Computed values

formula  space group  case  method  remark  volume [Å³/atom]  experiment
trigonal Mg₂Cd₃Zn₃O₈  P3m1  +2.4% uniaxial deformation along [0001]  DFT-PBEsol  -  13.5  -
PbSiGe2  R3m  -  SevenNet-0 (machine-learned potential)  doubtful: it relaxed to a cell whose proportions differ from the given one's by over 8%  27.7  -
tetragonal Ba₂TiSnO₆  P4mm  -  DFT-PBE  -  14.2  -
rhombohedral In₃Al₂P₅  R3m  -1.2% (0001) biaxial strain  GFN1-xTB (tight binding)  -  23.9  -
tetragonal SrZn₂Ge₂  I4/mmm  -2% (001) biaxial strain  DFT-PBE  -  20.6  -
CdZnTe2  P3m1  -0.75% biaxial strain in the (0001) plane  bond-order (force field)  -  30.4  -
InVO4  Cmcm  -  DFT (LDA)  -  13.1  volume = 13.53 Å³/atom (diffraction)
monoclinic GeSi₇  Cm  +1.2% (001) biaxial strain  DFT-PBEsol  -  20.8  -
In3GaTeSe3  Pm  -1.5% biaxial strain in the (001) plane  PET-MAD-S 1.6+D3(BJ) (machine-learned potential)  -  28.9  -
CdCl2-type nickel dichloride  -  -  rVV10  -  20.1  volume = 20.31 Å³/atom (diffraction)
orthorhombic Zn (zinc)  Fmmm  -  DFT-PBEsol  -  14.6  Zn (P63/mmc): volume = 15.21 Å³/atom (diffraction)
monoclinic Cd₂HgZn₂S₅  Cm  +0.5% uniaxial deformation along [010]  Stillinger-Weber (force field)  -  22.8  -